Computed values

Pt2AgSe4 (P2/m) by r²SCAN -> calculated gap between filled and empty levels 0.188 eV
Sr2Au4Zn3Ga (P-4m2), neutral gallium-on-gold antisite (site 2 of 3), 30-atom cell, μ_i = μ_i(pure element) by vdW-DF3-opt2 (remark: doubtful: it includes the strain energy of another functional's geometry) -> formation energy 0.39 eV
(100)-oriented Hg2ZnSTe2 surface (I-4m2), 4.3 Å thick layer by HSE06 -> calculated band gap 1.74 eV
(001)-oriented Lu2ZrO5 surface (Cmcm), 5.4 Å thick layer by HISS+SOC -> electron affinity 1.16 eV
MoPt4 (I4/mmm) by MACE-MPA-0 (machine-learned potential) -> elastic constant C44 80.58 GPa, Poisson's ratio (Hill average) 0.364
Cs2LiCoC6N6 (Fm-3m), neutral cesium monovacancy, 32-atom supercell by LDA -> net spin moment of the cell 1 μB, largest spin moment on one atom 0.376 μB
(10-10)-oriented Rh2Ga2Ge surface (P-3m1), 3.6 Å thick layer by N12 (remark: doubtful: it includes the strain energy of another functional's geometry) -> surface energy 1.63 J/m²
ScAlGe (P4/nmm), neutral aluminum monovacancy, 24-atom cell, μ_i = μ_i(pure element) by r²SCAN+SOC -> formation energy 0.40 eV
RhNiSi2 (P4mm), substitutional antimony on the silicon site (next to 4 Ni, 2 Rh and 4 Si), 1/16 substitution by MACE-MPA-0 (machine-learned potential) -> substitution energy 1.53 eV
Pd8GaGe2 (Immm) by HSE06 -> formation energy -0.64 eV per atom
(100)-oriented In3GaAl2N6 surface (C2), 9.9 Å thick layer by rev-vdW-DF2 -> electron affinity 4.57 eV
CoPt5 (P4/mmm) by SOGGA -> density of states within about 0.2 eV of the Fermi level 1.389 states/eV per atom, spin polarisation near the Fermi level -8.15 %, largest spin moment on one atom 1.952 μB
Sc2Pt3CuSi4 (P-4m2), substitutional silver on the platinum site (12-fold site), 1/12 substitution by TM (remark: doubtful: it includes the strain energy of another functional's geometry) -> substitution energy 1.82 eV
In4GaAs5 (R3m) by PBEsol+D3(BJ) (remark: doubtful: it includes the strain energy of another functional's geometry) -> formation energy -0.13 eV per atom
Zr6PdSe2 (P-62m), (10-10) surface, 6.4 Å film by r²SCAN -> surface energy 1.33 J/m²
barium disilicide (Pnma) by PBEsol -> formation energy -0.40 eV per atom [measured: formation enthalpy = -36.6 kcal/mol (298 K)]
(110)-oriented δ-TaNO surface, 9.7 Å thick layer by r²SCAN -> ionization potential 6.51 eV
(11-20)-oriented Ga3Al2P2Sb3 surface (R3m), 4.1 Å thick layer by HSE06 (remark: doubtful: it includes the strain energy of another functional's geometry) -> surface energy 0.45 J/m²
NiCdF6 (R-3), substitutional zinc on the cadmium site, 1/4 substitution by vdW-DF2 -> median energy of the optical transitions 2.970 eV
Mn2Ga5 (P4/mbm), (100) surface, 13.0 Å film by r²SCAN -> density of states within about 0.2 eV of the Fermi level 0.442 states/eV per atom, spin polarisation near the Fermi level -18.18 %, largest spin moment on one atom 3.699 μB
Ir2Ni4In2C (P4/mmm), neutral In-on-Ir antisite, 36-atom cell by r²SCAN+rVV10 (remark: doubtful: the average over energy may be far from the value at the Fermi level itself, and can even change the other way) -> density of states within about 0.4 eV of the Fermi level 0.453 states/eV per atom
(101)-oriented BeAg2I4 surface (I-42m), 5.6 Å thick layer by LDA (remark: doubtful: it includes the strain energy of another functional's geometry) -> surface energy 0.19 J/m²
NbMo2Se6, neutral niobium-on-molybdenum antisite (site 2 of 2) in a sheet, 27-atom supercell by PBEsol+DMFT -> largest lasting moment of a d shell in the paramagnet 0.270 μB, largest instantaneous moment of a d shell 1.777 μB
(100)-oriented rutile-type silicon dioxide surface, 8.4 Å thick layer by MVS -> calculated smallest direct gap 6.103 eV [measured: bulk SiO2 (P42/mnm): optical gap = 8.75 eV (single crystal, 290 K, optical absorption threshold)]
Ta2Ru (P-3m1), substitutional titanium on the tantalum site (next to 5 Ru and 3 Ta), 1/24 substitution by MACE-MPA-0 (machine-learned potential) -> substitution energy -0.47 eV
iron chromium sulfide (C2/m) by r²SCAN -> formation energy -0.55 eV per atom [measured: FeCr2S4 (Fd-3m): formation enthalpy = -488.4 kJ/mol (powder, 298.15 K, solid-state galvanic cell EMF)]
In3Ga2Al3P8 (Pm), neutral phosphorus monovacancy (site 4 of 8), 32-atom cell, μ_i = μ_i(pure element) by HSE06 (remark: doubtful: it includes the strain energy of another functional's geometry) -> formation energy 2.75 eV
La3RhAg2In3 (P31m), neutral lanthanum monovacancy, 27-atom cell, μ_i = μ_i(pure element) by SOGGA (remark: doubtful: it includes the strain energy of another functional's geometry) -> formation energy 3.11 eV
HfTaSi, (001) film, about 7 Å thick (on the ordered crystal's own axes), with Ti for the outermost Hf by TM -> work function 3.77 eV
CaAg2 (Imma), neutral calcium monovacancy, 24-atom supercell by r²SCAN -> mean outward shift of the defect site's first shell of neighbours -0.018 Å, largest shift of a host atom 0.102 Å
Zr6CuAs2, slab model of the (10-10) surface, ~13 Å thick, indexed on the ordered crystal's axes, outermost Zr replaced by Hf by PBEsol -> density of states within about 0.2 eV of the Fermi level 0.951 states/eV per atom
TiCu2Al (Fm-3m), substitutional platinum on the aluminum site, 1/8 substitution by r²SCAN -> density of states within about 0.4 eV of the Fermi level 0.377 states/eV per atom